First-principles data

Calculations on Li3Sb [Fm-3m] (+0.8% biaxial strain in the (001) plane) with LDA yield a V/N of 16.5 Å³ per atom. Experimentally, unstrained Li3Sb (Fm-3m) has a volume of 17.64 Å³/atom (diffraction).
With PBEsol+D3(BJ), we obtain for zinc-blende AlAs [F-43m] a V/N of 22.7 Å³ per atom. In experiments on it, the volume is 22.67 Å³/atom (diffraction).
With PET-OMat-S (machine-learned potential), we obtain for In3Sn [I4/mmm] a V/N of 27.7 Å³ per atom.
Calculations on ordered AlP0.5Sb0.5 [R3m] with LDA yield a V/N of 23.9 Å³ per atom.
With r²SCAN, we obtain for hcp Ag (relaxed from hcp) a V/N of 17.4 Å³ per atom. Experiment gives it a volume of 17.81 Å³/atom (diffraction).
With PET-OMat-S (machine-learned potential), we obtain for rock-salt TiC a V/N of 10.2 Å³ per atom. In experiments on it, the volume is 10.13 Å³/atom (diffraction).
Calculations on B1 SrS (at 1 GPa) with GGA-PBEsol yield a V/N of 26.2 Å³ per atom. As measured, SrS (Fm-3m) at ambient pressure has a volume of 27.26 Å³/atom (diffraction).
Calculations on NaInS2 [R-3m] with optB88-vdW yield a V/N of 21.6 Å³ per atom. In experiments on NaInS2 (R-3m), the volume is 20.76 Å³/atom (diffraction).
Calculations on Zr2VCN2 [P3m1] with PET-MAD-S 1.6 (machine-learned potential) yield a V/N of 11.2 Å³ per atom.
With GGA-PBEsol, we obtain for Cu2InGaO4 [R-3m] a V/N of 12.3 Å³ per atom.
With PET-OMAD-S (machine-learned potential), we obtain for ZnCu [R-3m] a V/N of 12.3 Å³ per atom. Experimentally, ZnCu (Pm-3m) has a volume of 12.77 Å³/atom (diffraction).
Calculations on diamond-cubic Ge [Fd-3m] (-0.75% biaxial strain parallel to (001)) with MACE-MPA-0 (machine-learned potential) yield a V/N of 23.2 Å³ per atom. Measurements on unstrained Ge (Fd-3m) find a volume of 22.64 Å³/atom (298 K, diffraction).
Calculations on CaTl3 [Pm-3m] with PET-OMAD-S (machine-learned potential) yield a V/N of 27.0 Å³ per atom. Experimentally, CaTl3 (Pm-3m) has a volume of 27.54 Å³/atom (diffraction).
With r²SCAN, we obtain for ordered Ta0.5Nb0.5C [P4/nmm] (m/n superlattice, m = 2, n = 2) a V/N of 11.2 Å³ per atom.
With PBE+D3(BJ), we obtain for cubic BAs [F-43m] (at 3 GPa) a V/N of 13.3 Å³ per atom. In the lab, BAs (F-43m) at ambient pressure shows a volume of 13.63 Å³/atom (diffraction).
With Stillinger-Weber (force field), we obtain for zinc-blende ZnSe [F-43m] (at 1.5 GPa) a V/N of 22.2 Å³ per atom. Measurements on ZnSe (F-43m) at ambient pressure find a volume of 22.76 Å³/atom (diffraction).
With GGA-PBEsol, we obtain for rock-salt MgO (+1.2% biaxial strain parallel to (001)) a V/N of 9.5 Å³ per atom. In experiments on unstrained MgO (Fm-3m), the volume is 9.34 Å³/atom (diffraction).
With GGA-PBE, we obtain for AlB2-type ScB2 a V/N of 10.1 Å³ per atom. When it is measured, the volume is 10.08 Å³/atom (diffraction).
Calculations on AlB2-type NbB2 [P6/mmm] (+2% biaxial strain in the (11-20) plane) with r²SCAN yield a V/N of 9.5 Å³ per atom.
Calculations on TaNb3Ru4Sb4 [P-43m] with PET-OMAD-S (machine-learned potential) yield a V/N of 19.1 Å³ per atom.
Calculations on blue gold (AuIn2) (at 2 GPa) with GGA-PBEsol yield a V/N of 22.6 Å³ per atom. Experiment gives AuIn2 (Fm-3m) at ambient pressure a volume of 22.91 Å³/atom (diffraction).
Calculations on rock-salt KI (at 4 GPa) with GGA-PBEsol yield a V/N of 35.3 Å³ per atom. As measured, KI (Fm-3m) at ambient pressure has a volume of 44.09 Å³/atom (diffraction).
Calculations on Nb2HfCN2 [I4/mmm] with PET-OMAD-S (machine-learned potential) yield a V/N of 11.0 Å³ per atom.
With GGA-PBEsol, we obtain for tetragonal PbTiO3 (+2% biaxial strain parallel to (001)) a V/N of 12.6 Å³ per atom. As measured, unstrained PbTiO3 (P4mm) has a volume of 12.67 Å³/atom (158 K, diffraction).
Calculations on Pd2ZrSi2 [I4/mmm] with GGA-PBEsol yield a V/N of 15.6 Å³ per atom.
Calculations on GaBP2 [P3m1] with r²SCAN yield a V/N of 15.8 Å³ per atom.
With r²SCAN, we obtain for CaAl2C2 [P-3m1] a V/N of 13.0 Å³ per atom.
Calculations on K2S [Fm-3m] (uniaxially strained by +1% along [111]) with GGA-PBEsol yield a V/N of 33.1 Å³ per atom. In the lab, unstrained K2S (Fm-3m) shows a volume of 33.65 Å³/atom (diffraction).
Calculations on KO3Br [R3m] with SevenNet-l3i5 (machine-learned potential) yield a V/N of 18.4 Å³ per atom. Experiment gives it a volume of 16.95 Å³/atom (diffraction).
Calculations on NiAs-type TiAs with PET-OMAD-S (machine-learned potential) yield a V/N of 17.0 Å³ per atom.
Calculations on LiTaF6 [R-3] with PET-OMAD-S (machine-learned potential) yield a V/N of 15.2 Å³ per atom.
With RPBE, we obtain for ZnO [F-43m] (+3% biaxial strain parallel to (111)) a V/N of 13.3 Å³ per atom. In the lab, unstrained ZnO (P63mc) shows a volume of 11.90 Å³/atom (293 K, diffraction).